r2SCAN+rVV10 with HSE06 band edges run on Fm-3m Ag(100) on P42/mnm MnO2(100) (remark: this method failed a lab check: a barrier's change between two metals on one substrate) finished: n-type Schottky barrier = 0.464 eV, p-type Schottky barrier = 1.31 eV
r2SCAN+rVV10 with HSE06 band edges run on zirconium ditelluride contact to 1L hafnium disulfide (remark: this method failed a lab check: a barrier's change between two contacts, against spectra) finished: n-type Schottky barrier = 0.293 eV, p-type Schottky barrier = 1.76 eV
GW (G0W0@r2SCAN) run on CaMg2N2 (P-3m1) finished: calculated energy band gap = 3.77 eV [measured: band gap = 3.25 eV (powder, optical reflectance)]
r2SCAN+rVV10 run on Nb3Si2(100) [P4/mbm]/strontium sulfide (100) [Fm-3m] interface (remark: this method failed a lab check: work of separation) finished: work of separation per unit area = 1.20 J/m^2
r2SCAN+rVV10 run on YLF(101)–Pt3Sn(111) interface (remark: this method failed a lab check: a work of adhesion's change between two substrates) finished: interface separation energy = 0.460 J/m^2, effective work of adhesion min(W_sep, 2γ_metal) = 0.463 J/m^2, Young's contact angle = 137 degrees
r2SCAN run on Ba3Ti deposited on amorphous hafnium oxide (remark: a learned potential made the glass) finished: vacuum work function of the electrode cleaved from the insulator = 2.40 eV
r2SCAN+rVV10 run on P4/mmm TiAlN2(001) [rock salt (100)] on Pm-3m KMgF3(100), fit 2 (remark: this method failed a lab check: work of separation) finished: work of separation per unit area = 1.53 J/m^2
r2SCAN+rVV10 run on cadmium fluoride (110) [Fm-3m]/bismuth metasilicate (100) [Cmc2_1] interface finished: minimum interfacial distance = 2.24 Å, dipole-induced potential shift at the interface = -1.52 eV